First-principles data

Within DFT-PBEsol, AlRh3(0001) [P6_3/mmc] (d_slab = 8.6 Å) is found to have a workfunction of 4.87 eV.

A thin (110)-oriented layer of FeNi (with a thickness of about 10 Å) was studied in DFT-PBE, where its workfunction equals 4.64 eV.

A thin (001)-oriented layer of nickel oxide (with a thickness of about 10 Å) was studied in DFT-PBEsol (remark: doubtful), where its workfunction equals 4.70 eV.

Within DFT-PBEsol, half-Heusler yttrium platinum antimonide(110) (d_slab = 6.9 Å) (remark: doubtful) is found to have a workfunction of 3.77 eV.

Within DFT-r2SCAN, the (010) surface of Ta2AsP [Imm2] (5.1 Å film) is found to have a workfunction of 4.61 eV.

A neutral Ge vacancy in a sheet of GeSb2Se4 (28-atom cell) was studied in optB88-vdW (remark: doubtful), where its workfunction equals 4.99 eV.

A sheet of C [R-3m] (4 layers) was studied in DFT (LDA), where its workfunction equals 4.72 eV. Experimentally, C (graphene monolayer, P63/mmc) has a work function of 4.4 eV (monolayer, UPS).

The (11-20) surface of AgCrSeTe [R3m] (7.5 Å film) was studied in DFT-PBEsol, where its workfunction equals 4.65 eV.

Within DFT-PBE, a bismuth-on-molybdenum substitution in a sheet of molybdenum disulfide (1 of 12 replaced) is found to have a workfunction of 5.66 eV.

Within DFT-PBEsol, Hf2N3Nb(001) [Immm] (d_slab = 19.0 Å) is found to have a workfunction of 3.61 eV.

A sheet of YBr [P-3m1] (1 layer) was studied in DFT (LDA), where its workfunction equals 4.75 eV.

GeSiTi2(010) [P-6m2] (d_slab = 5.2 Å) was studied in DFT-PBEsol, where its workfunction equals 3.88 eV.

Ge3LaRh(100) [I4mm] (d_slab = 6.6 Å) was studied in DFT-r2SCAN, where its workfunction equals 3.97 eV.

Within DFT-PBEsol, palladium silicide(10-10) [P-62m] (d_slab = 11.2 Å) is found to have a workfunction of 4.84 eV. As measured, Pd2Si (P-62m) has a work function of 5.1 eV.

Within DFT-PBE, a thin (10-10)-oriented layer of AuSnY (t ≈ 8 Å, outermost Sn atoms replaced with Ga) is found to have a workfunction of 4.39 eV.

Within r2SCAN+rVV10, a (10-10) film of ZrN (about 8 Å thick, with Hf for the outermost Zr) is found to have a workfunction of 3.97 eV.

Within DFT-r2SCAN, MnNbP(010) [Pnma] (d_slab = 3.6 Å) is found to have a workfunction of 4.27 eV.

hcp aluminum(0001) [P6_3/mmc] (d_slab = 9.4 Å) was studied in WC, where its workfunction equals 4.11 eV. Measurements on Al (Fm-3m) find a work function of 4.1 eV (metal in Al-SiO2-Si contact).

Within DFT-PBE, a thin (10-10)-oriented layer of BiRh (with a thickness of about 7 Å) is found to have a workfunction of 4.25 eV.

Within DFT-PBEsol, a neutral arsenic monovacancy in a sheet of AsGeSe (24-atom host supercell) (remark: doubtful) is found to have a workfunction of 4.63 eV.

Within DFT-PBEsol, CHf2Si(100) [Pmn2_1] (d_slab = 8.0 Å) is found to have a workfunction of 4.05 eV.

CuAl2-type NiZr2(101) (d_slab = 6.1 Å) was studied in DFT-r2SCAN, where its workfunction equals 3.57 eV.

AsNbSi(100) [P4/nmm] (d_slab = 7.0 Å) was studied in DFT-r2SCAN, where its workfunction equals 4.47 eV.

The (10-10) surface of TaGeC2 [P63mc] (14.1 Å film) was studied in DFT (LDA), where its workfunction equals 5.00 eV.

A (110) film of CoSi (about 10 Å thick) was studied in DFT-PBE, where its workfunction equals 4.83 eV.

CHf2N(010) [Pmmn] (d_slab = 9.2 Å) was studied in DFT-PBE, where its workfunction equals 2.80 eV.

Within DFT-PBEsol, the (11-20) surface of NiAs-type PtSb [P63/mmc] (10.6 Å film) is found to have a workfunction of 4.71 eV.

A (10-10) film of Li3LaBi2 (about 12 Å thick, with Ag for the outermost Li) was studied in RPBE, where its workfunction equals 4.04 eV.

Within DFT-PBEsol, a thin (001)-oriented layer of copper (t ≈ 7 Å, outermost Cu atoms replaced with Co) is found to have a workfunction of 4.94 eV.

A (001) film of CdO (about 12 Å thick, with Cu for the outermost Cd) was studied in DFT-PBE, where its workfunction equals 5.92 eV.

CoFe4(001) [C2/c] (d_slab = 8.8 Å) was studied in DFT-PBEsol (remark: doubtful), where its workfunction equals 4.60 eV.

CHfW(11-20) [P3m1] (d_slab = 7.7 Å) was studied in DFT-PBE, where its workfunction equals 3.50 eV.